First-principles data

| Crystal | Space group | Case | Functional | Remark | Result | observed |
|---|---|---|---|---|---|---|
| CuPd₃O₄ | Pmna | temperature: 300 | Boltzmann equation in PET-MAD, on a structure that the potential relaxed and DFT didn't | - | MLIP-BTE fraction of phonon thermal conductivity arising from intermode tunneling at room temperature 0.93 %; proportion of heat-carrying phonon scattering due to 4-phonon interactions at room temperature (Peierls-Boltzmann equation, machine-learning force field) 7.0 %; Λ50 at room temperature (phonon BTE, MLIP) 110.6 nm; aa component of the lattice thermal conductivity tensor at room temperature (phonon Boltzmann equation, ML interatomic potential) 38.24 W/(m·K); lattice contribution to the thermal conductivity along b at room temperature (Boltzmann transport, ML interatomic potential) 30.71 W/(m·K); phonon thermal conductivity along the c axis at room temperature from the BTE with an ML potential 39.95 W/(m·K) | - |
| Bi₄CuGeIr₇Te₃Se₈ | R3 | - | DFT-r2SCAN | - | magnetic moment 0.00 Bohr magnetons per atom | - |
| SnGe₂O₆ | P4₂/mnm | - | DFT-HSE06 | - | calculated Eg 3.30 eV | - |
| Cs₂LiAlCl₆ | P-3m1 | - | r2SCAN+rVV10 | - | magnetic moment 0.00 Bohr magnetons per atom | - |
| GaPO₃ClF | P3 | - | r2SCAN+rVV10 | - | formation energy -2.24 eV/atom | - |
| HfZr₂Ta₂O₁₁ | C2 | - | DFT-r2SCAN | - | shear modulus μ 41.6 GPa; E-modulus 116 GPa | - |
| Y₃N₂S | P-3m1 | - | DFT-PBEsol | - | shear modulus μ 97 GPa; E-modulus 237 GPa | - |
| Tc₂GaAlGeSi | P4mm | - | HSEsol, of the electrons alone, at long wavelengths | - | birefringence 0.297; refractive index 4.117 | - |
| MnFeGe₂ | P2₁ | - | DFT-r2SCAN | - | density ρ 7.81 g/cc; energy above the convex hull of competing phases 135 meV/atom; cohesive energy of the solid 3.90 eV/atom; DOS at the Fermi level 0.46 per eV per atom | - |
| CoNiP₄ | P2₁2₁2 | - | DFT-PBEsol | - | formation energy -0.57 eV/atom | - |
| Si₂₈B₄C₃₁ | P-43m | - | DFT-r2SCAN | - | ε(0) 9.6 | - |
| ZrSnO₄ | Pmn2₁ | - | DFT-HSE06 | - | calculated Eg^dir 4.02 eV; calculated E_gap with SO coupling 4.02 eV | - |
| Nb₂O₃F₃ | P-3m1 | - | r2SCAN+rVV10 | - | bulk modulus B0 95 GPa | - |
| Mg₇Ge₂Bi₂ | R-3m | - | DFT-r2SCAN | - | maximum directional lattice thermal conductivity at room temperature from the Boltzmann transport equation with r2SCAN 2.13 W/(m·K) | - |
| MgTaN₂(10-11) slab | P6₃/mmc | - | DFT-r2SCAN | - | surface formation energy 2.09 J/m^2 | - |
| Tc₅BeSi₂(110) slab | I4/mcm | - | DFT-r2SCAN | - | WF 4.61 eV | - |
| Ti₄N₃ | Cmmm | spin-orbit: if heavy | anisotropic Eliashberg theory in r2SCAN | - | superconducting transition temperature from anisotropic Eliashberg theory in r2SCAN, including any correction for spin-orbit coupling 2.1 K | - |
| ω-WB₂ | - | - | DFT-r2SCAN | - | formation energy -0.33 eV/atom | - |
| Ca₂PrAs₂Br | P-3m1 | - | DFT-HSE06 | 4f levels left out | calculated Eg^dir 1.47 eV | - |
| Cu₂MoO₄ | C2/c | - | DFT-r2SCAN | - | formation energy -1.32 eV/atom | - |
| LiLa2SbS5 | Pnma | - | DFT-r2SCAN | - | cell volume per atom 22.2 Å³/atom | - |
| Sc₂NbB₅(010) slab | Cmcm | - | DFT-r2SCAN | - | surface formation energy 0.82 J/m^2 | - |
| Li4VO4F | Cc | - | DFT-r2SCAN | - | calculated Eg^dir 4.53 eV | - |
| Tl2Ag2HgZn3As4Se12 | P1 | - | DFT-r2SCAN | - | cell volume per atom 26.6 Å³/atom | - |
| Mg4VO5 | P-3m1 | temperature: 300 | Boltzmann equation in PET-OMat, on a structure that the potential relaxed and DFT didn't | - | MLIP-BTE fraction of phonon thermal conductivity arising from intermode tunneling at room temperature 3.62 %; proportion of heat-carrying phonon scattering due to 4-phonon interactions at room temperature (Peierls-Boltzmann equation, machine-learning force field) 8.3 %; Λ50 at room temperature (phonon BTE, MLIP) 16.8 nm; aa component of the lattice thermal conductivity tensor at room temperature (phonon Boltzmann equation, ML interatomic potential) 20.45 W/(m·K); lattice contribution to the thermal conductivity along b at room temperature (Boltzmann transport, ML interatomic potential) 20.45 W/(m·K); phonon thermal conductivity along the c axis at room temperature from the BTE with an ML potential 13.61 W/(m·K) | - |
| MgAu2O4 | P21/c | - | Meep, on r2SCAN with the gap of HSE06 | - | wire-grid polarizer extinction ratio at 193 nm 40.4 dB; wire-grid transmission for the passed polarisation at 193 nm 27 % | - |
| Mn₂CoSn | Imm2 | - | DFT-r2SCAN | - | density ρ 7.91 g/cc; energy above the convex hull of competing phases 142 meV/atom; cohesive energy of the solid 3.64 eV/atom; DOS at the Fermi level 0.56 per eV per atom | - |
| L12 FePd₃ | - | - | DFT-r2SCAN | - | bulk modulus B0 187 GPa | bulk modulus 188 GPa (atomically ordered cubic (Cu3Au type), single crystal, high-pressure single-crystal neutron diffraction) |
| Y₂GaSi₂ | Immm | - | DFT-r2SCAN | - | density ρ 4.93 g/cc; energy above the convex hull of competing phases 49 meV/atom; cohesive energy of the solid 4.83 eV/atom; DOS at the Fermi level 0.45 per eV per atom | - |
| YTaRu₂Os₂Sn₂ | P-4m2 | temperature: 300 | Boltzmann equation in r2SCAN | - | average κL (r2SCAN, 300 K) 9.7 W/(m·K); smallest principal value of the lattice thermal conductivity tensor at room temperature from the Boltzmann transport equation with r²SCAN 8.18 W/(m·K); max-to-min anisotropy ratio of the phonon thermal conductivity at room temperature from r²SCAN BTE calculations 1.28; r2SCAN BTE mode-averaged phonon linewidth normalized by frequency at room temperature 0.37 %; relative coherence contribution to the lattice thermal conductivity at room temperature (BTE, r2SCAN) 0.96 % | - |
| NaLi₂Al₃(N₃)₃N₃ | Pmn2₁ | - | DFT-HSE06 | - | calculated Eg 3.96 eV | - |
| Ga₂BP₃N₈ | R3 | - | DFT-r2SCAN | - | shear modulus μ 126 GPa; E-modulus 322 GPa | - |